Simulation summary

## Li2MgSi2O6 (space group No. 148)
rigid-ion Morse (force field) results
cell volume per atom: 9.5 A^3/atom

## ordered PbS0.5Se0.5 (space group No. 166), at 4.5 GPa
GGA-PBEsol results
cell volume per atom: 25.2 A^3/atom

## defect stannite ZnIn2Se4 (space group No. 121)
MACE-MPA-0 (machine-learned potential) results
cell volume per atom: 28.8 A^3/atom
expt.: ZnIn2Se4 (I-4): volume 26.60 Å³/atom (diffraction)

## ordered W0.25Mo0.75C (space group No. 25), +0.8% (001) biaxial strain
SevenNet-0 (machine-learned potential) results
cell volume per atom: 10.6 A^3/atom

## ordered W0.5Mo0.5O3 (space group No. 35), uniaxially strained by +3% along [001]
GGA-PBEsol results
cell volume per atom: 14.1 A^3/atom

## Ta (space group No. 229)
SCAN results
cell volume per atom: 17.5 A^3/atom
expt.: volume 18.01 Å³/atom (diffraction)

## PtNiGeSi (space group Pm)
GGA-PBE results
cell volume per atom: 14.7 A^3/atom

## Ba2InBi (space group Amm2)
PET-OMAD-S (machine-learned potential) results
cell volume per atom: 39.6 A^3/atom

## HgZnS2 (space group Cm)
SevenNet-l3i5 (machine-learned potential) results
cell volume per atom: 23.5 A^3/atom

## ScBiO3 (space group R3c)
r²SCAN results
cell volume per atom: 13.8 A^3/atom
expt.: ScBiO3 (C2): volume 13.73 Å³/atom (diffraction)

## Mg3P2 (space group No. 206)
GGA-PBEsol results
cell volume per atom: 21.5 A^3/atom
expt.: volume 21.65 Å³/atom (diffraction)

## TaNb2CO2 (space group No. 8), uniaxially strained by +1% along [010]
PET-OMat-S (machine-learned potential) results
cell volume per atom: 11.5 A^3/atom